Computed values

anatase (titanium(IV) oxide) (+3% isotropic strain within the (001) plane) was studied in PET-MAD-S 1.6 (machine-learned potential), where its volume equals 12 Å³/atom. Measurements on unstrained TiO2 (I41/amd) find a volume of 11.17 Å³/atom (diffraction).
Within SevenNet-l3i5 (machine-learned potential), the beryllium gold oxide BeAu₄O₆ (R-3m) is found to have a volume of 15 Å³/atom.
M'-YTaO4 (P2/c) (at 2.5 GPa) was studied in BLYP, where its volume equals 13 Å³/atom. Experiment gives YTaO4 (P2/c) at ambient pressure a volume of 12.22 Å³/atom (diffraction).
CGe₇Si₈ (Amm2) (+1% [100] uniaxial strain) was studied in GFN1-xTB (tight binding), where its volume equals 21 Å³/atom.
As₂P₂Zn₄Zr (P4/mmm) was studied in MACE-MPA-0 (machine-learned potential), where its volume equals 20 Å³/atom.
the yttrium cobalt boride YCo₄B (P6/mmm) (spin-polarized, FM) was studied in PBEsol, where its volume equals 12 Å³/atom. When YCo4B (P6/mmm) is measured, the volume is 12.54 Å³/atom (diffraction).
Within PBE, the tungsten molybdenum nitride WMo₃N₄ (P-3m1) is found to have a volume of 10 Å³/atom.
GeSnSSe (Amm2) (at 6 GPa) was studied in PBEsol, where its volume equals 20 Å³/atom.
Within AM05, the cobalt zinc telluride CoZnTe₂ (P-3m1) (+1.5% [11-20] uniaxial strain) is found to have a volume of 20 Å³/atom.
K2TaNbO6 (Amm2) was studied in r²SCAN, where its volume equals 13 Å³/atom.
Within PBE, dinickel germanide (Pnma) (+1.5% isotropic strain within the (010) plane) is found to have a volume of 12 Å³/atom.
Within PET-OMat-S (machine-learned potential), the zirconium tungsten silicide ZrW₃Si₄ (Pmm2) (remark: doubtful: it relaxed to a cell whose proportions differ from the given one's by over 8%) is found to have a volume of 16 Å³/atom.
the sodium tantalum niobium oxide Na₂TaNbO₆ (R3) (pressure: 4 GPa) was studied in WC, where its volume equals 12 Å³/atom.
barium dioxide (Pnma) (pressure: 3 GPa) was studied in r²SCAN, where its volume equals 16 Å³/atom. Measurements on BaO2 (I4/mmm) at ambient pressure find a volume of 16.52 Å³/atom (diffraction).
Within r²SCAN, β-TaNO (P21/c) is found to have a volume of 11 Å³/atom. Experiment gives it a volume of 10.66 Å³/atom (diffraction).
the silver lithium tantalum sulfide AgLiTa₂S₆ (Cmmm) was studied in PBEsol, where its volume equals 19 Å³/atom.